LAK predicts that the (11-20) surface of SnGe2S3 [P3m1] (7.7 Å film) has a calculated electronic band gap of 1.2 eV.

HSE06@PBE predicts that the (100) face of ordered Sn0.5Si0.5O2 [P-42_1m, tetragonal] (slab thickness = 9.1 Å) has a calculated electronic band gap of 3.6 eV.

HSE06 gives an ultrathin sheet of CrSBr [Pmmn, orthorhombic] (thickness of 2 layers) a calculated electronic band gap of 1.8 eV. In experiments on CrSBr (Pmmn), the optical gap is 1.32 eV (film, 7 layers, 4 K, micro-photoluminescence).

PBE gives the (100) surface of HInO2 [Pmn21] (8.2 Å film) a calculated electronic band gap of 1.6 eV. In the lab, HInO2 (Pmn21) shows an optical gap of 3.7 eV (at an unstated temperature, by diffuse reflectance, on a powder).

r2SCAN+D4 predicts that the (110) face of CdTe (cadmium telluride) (slab thickness = 11.7 Å) has a calculated electronic band gap of 1.7 eV. In the lab, bulk CdTe (β, F-43m) shows a band gap of 1.44 eV (300 K).

PBE0 predicts that Mg2ZnCdCl8 [P-1] has a calculated electronic band gap of 6.3 eV.

PBEsol predicts that the (110) face of TiS2 (titanium sulfide) [I-42d, tetragonal] (slab thickness = 5.7 Å) (remark: doubtful: the cells may differ in a second way, such as a distortion that only some of them made, so their differences needn't come from the stated change) has a calculated electronic band gap of 0.9 eV. Experimentally, bulk TiS2 (C6 (CdI2 type), P-3m1) has an optical gap of 0.7 eV (298 K, near-stoichiometric, slightly Ti-rich).

PBEsol gives the (100) face of ordered Sn0.5Ge0.5O2 [P-42_1m, tetragonal] (slab thickness = 6.9 Å) a calculated electronic band gap of 1.8 eV.

HSE06@PBE predicts that the (100) face of Li2GeO3 [Cmc2_1, orthorhombic] (slab thickness = 4.8 Å) has a calculated electronic band gap of 5.5 eV. In experiments on bulk Li2GeO3 (Cmc21), the optical gap is 6.0 eV.

HSE06@PBE predicts that InGaSSe [Cm] has a calculated electronic band gap of 1.4 eV.

LDA predicts that the (110) surface of rock-salt PbSe [Fm-3m] (8.8 Å film) has a calculated electronic band gap of 1.0 eV. In experiments on bulk PbSe (halite, Fm-3m), the band gap is 0.26 eV (298 K).

HSE06@PBE predicts that the (11-20) face of Zn2PI [R3m, rhombohedral] (slab thickness = 8.1 Å) has a calculated electronic band gap of 2.9 eV.

HSE06 gives the (010) surface of In2GaAs2Sb [Cm] (8.6 Å film) a calculated electronic band gap of 1.6 eV.

r²SCAN gives the (010) surface of marcasite FeTe2 [Pnnm] (18.8 Å film) (remark: doubtful) a calculated electronic band gap of 0.0 eV. Experiment gives bulk FeTe2 (Pnnm) a band gap of 0.92 eV (thermal gap).

PBEsol predicts that the (11-20) face of ScInO3 (scandium indium oxide) [R3c, rhombohedral] (slab thickness = 10.8 Å) has a calculated electronic band gap of 2.1 eV.

r2SCAN+D3(BJ) gives Hg3AsSe3SI [P6_3mc, hexagonal] a calculated electronic band gap of 1.6 eV.